Computed values

Zr2Sn2S7Se [P3m1] by HSE06+D3(BJ) => calculated maximum bandgap in the neighbourhood of the Fermi energy 1.425 eV, calculated HOMO-LUMO energy gap ΔE_HL 1.425 eV
Mo2Zn [P-3m1] by DFT (PBEsol) => elastic modulus C13 132.4 GPa, elastic modulus C33 380.3 GPa, elastic modulus C44 59.30 GPa, Voigt-Reuss-Hill Poisson ratio ν_VRH 0.356, longitudinal sound speed in the polycrystalline material 5.692 km s⁻¹, v_t (polycrystal) 2.690 km s⁻¹
D024 TiPd3 by r2SCAN+SOC => ΔH_f -0.67 eV/atom; vs expt.: formation enthalpy -260 kJ/mol, or -0.6737 eV/atom (powder, direct synthesis calorimetry)
B20 nickel monosilicide [P213], point defect Pd_Si, substitution level 1/16 by MS-PBEl => DOS near E_F (about ±0.4 eV) 0.311 states/eV per atom
(001)-oriented diiron phosphide surface [Pnma], film 12.9 angstroms in thickness by DFT (PBEsol) => calculated E_gap 0.00 eV; vs expt.: bulk Fe2P (P-62m): band gap 0 eV (metallic, no gap)
LaScLu2S6 [Pmn21] by HSE12s => calculated E_gap 3.02 eV
germanium monophosphide [R-3m], 2D form, N = 3 layers by MS1 => CBM depth below vacuum 4.56 eV
ScCoFeGe2 [I-4m2] by r2SCAN meta-GGA => bulk modulus B 150 GPa
RbYIn2I6 [R3], point defect Vac_In^0 (site 2 of 2), vs. pure elements, 30 atoms/cell by r2SCAN meta-GGA => defect formation energy 0.81 eV
VTe2H [R3m] by r2SCAN+D3(BJ) (remark: doubtful) => hole eff. mass (directional harmonic avg.) 0.465 m_0
LaBiTe [P4/nmm], point defect I_Te, substitution level 1/8 by r2SCAN meta-GGA => unit-cell parameter a 4.519 Å, unit-cell edge length c 9.749 Å, ⟨d⟩ from the doped site to its 5 NNs 3.396 Å, per-atom volume change ΔV/V_0 0.429 %
AgInP2Se6 [P-31c], sheet, 1 layer by rVV10 => hole eff. mass (directional harmonic avg.) 0.583 m_0